Ga3AlN4 in P3m1, trigonal | HSE06@PBE | theoretical minimum direct band gap 3.662 eV [experiment: Ga3AlN4 (alloy, P63mc): band gap 3.95 eV (film, 106 nm, 300 K, spectroscopic ellipsometry)]
In3Al2As5 in Cm, monoclinic, -0.75% equibiaxial strain in (001) | PBEsol | theoretical minimum direct band gap 0.428 eV
Mg2Pb in Fm-3m, cubic, at p = 6 GPa | HSE06 | theoretical minimum direct band gap 1.368 eV
Ba2PbWO6 in I4/m, tetragonal | RPBE | theoretical minimum direct band gap 2.065 eV
MgZnO2 in R-3m, rhombohedral, -4.5% equibiaxial strain in (0001) | PBE0@PBE | theoretical minimum direct band gap 5.851 eV [experiment: MgZnO2 (alloy, P63mc): band gap 4.5 eV (film)]
GeSi5 in I-4m2, tetragonal, -1.5% equibiaxial strain in (110) | r²SCANh | theoretical minimum direct band gap 1.063 eV
GeSiO4 in P-3m1 | HSE06@PBE | theoretical minimum direct band gap 5.617 eV
kyanite (Al2SiO5) in P-1, triclinic, under uniaxial strain of -3% in the [001] direction | HSE06@PBE | theoretical minimum direct band gap 7.989 eV [experiment: unstrained Al2SiO5 (kyanite, P-1): band gap 9.4 eV (300 K, normal-incidence specular reflectance)]
Pb2TiSnO6 in P4mm, tetragonal, +2% equibiaxial strain in (001) | LAK | theoretical minimum direct band gap 2.362 eV
Ag3Cu3N2 in P-4m2, +1.5% uniaxial strain along [110] | HSE06+D3(BJ) | theoretical minimum direct band gap 1.304 eV
Cd2SeTe in P-4m2, tetragonal | rev-vdW-DF2 | theoretical minimum direct band gap 0.276 eV
KLaSn2O6 in I-42m | HSE06@PBE | theoretical minimum direct band gap 2.910 eV
Ge5SiN8 in Pm, -2% uniaxial strain along [001] | PBEsol+D3(BJ) | theoretical minimum direct band gap 2.288 eV
In2GaAlN4 in Pm, monoclinic, under uniaxial strain of +1% in the [001] direction | HSE06@PBE | theoretical minimum direct band gap 1.698 eV
Ca2ZrHfO6 in Fm-3m, cubic | WC | theoretical minimum direct band gap 3.454 eV
Pb2InNbO6 in Amm2, orthorhombic, +2% equibiaxial strain in (100) | HSE06 | theoretical minimum direct band gap 3.898 eV